{"compound": "ZrTiPt2Si2", "space_group": "Pmn21", "system": "(100) surface, 5.8 Å film", "method": "PBEsol", "surface energy per unit area [J/m^2]": 2.48}
{"compound": "rhombohedral HfSi₂Ta(112̄0) surface", "space_group": "R3̄m", "system": "film 5.5 angstroms in thickness", "method": "PBE", "remark": "doubtful: it includes the strain energy of another functional's geometry", "surface energy per unit area [J/m^2]": 1.89}
{"compound": "orthorhombic B₂CoFe₂Ni(1 1 0) surface", "space_group": "Fmm2", "system": "film 7.2 angstroms in thickness", "method": "PBE", "net spin moment [Bohr magnetons per atom]": 0.93}
{"compound": "cubic CaO₃Zr", "space_group": "Pm3̄m", "method": "PBE", "lattice constant a [angstrom]": 4.138, "ρ [g cm⁻³]": 4.202, "mean nearest-neighbour distance [angstrom]": 2.240, "average distance from Ca to its 12 nearest neighbors [angstrom]": 2.926, "expt.": "a = 4.02 Å (diffraction); CaO3Zr (perovskite type, Pnma): density = 4.621 g/cm³ (X-ray cell volume)"}
{"compound": "rhombohedral MnO₃Zr", "space_group": "R3̄", "system": "neutral interstitial hydrogen atom (Hᵢ), cell size N_atoms = 40", "method": "optB86b-vdW", "calculated HOMO-LUMO gap [eV]": 0.618}
{"compound": "orthorhombic Ge₃Ni₂PdTaTi₂", "space_group": "Amm2", "method": "PBEsol", "ρ [g cm⁻³]": 9.333, "mean nearest-neighbour distance [angstrom]": 2.452, "lattice constant a [angstrom]": 3.708, "unit-cell parameter b [angstrom]": 10.73, "c-axis length [angstrom]": 6.424, "average distance from Pd to its 4 nearest neighbors [angstrom]": 2.500}
{"compound": "SSeTi", "system": "bromine-on-selenium substitution (Br_Se) in a sheet, 8.33% Br substitution", "method": "PBE", "remark": "doubtful", "workfunction [eV]": 5.38}
{"compound": "rhombohedral PbSrTe₂", "space_group": "R3̄m", "method": "HSE06@PBE", "calculated Eg (direct) [eV]": 2.061}
{"compound": "rutile GeO₂", "space_group": "P4₂/mnm", "method": "PBE", "calculated Eg (direct) [eV]": 1.580, "expt.": "band gap = 4.68 eV (rutile)"}
{"compound": "thortveitite-type In₂O₇Si₂", "system": "neutral interstitial copper atom (Cuᵢ), cell size N_atoms = 33", "method": "PBEsol", "remark": "doubtful", "total spin magnetic moment of the cell [μB]": 0.333, "highest spin moment of any atom [μB]": 0.082}
{"compound": "GaS", "space_group": "R-3m", "system": "sheet, 2 layers", "method": "PBE+D3(BJ)", "ionization potential [eV]": 5.95, "expt.": "GaS (P63/mmc): ionisation energy = 6.5 eV"}
{"compound": "Rh2Ni3Al10", "space_group": "P4/mmm", "system": "neutral Ni-on-Rh antisite, 30-atom cell", "method": "PBEsol", "mean density of states in a window of roughly ±0.4 eV centred on EF [states/eV per atom]": 0.440}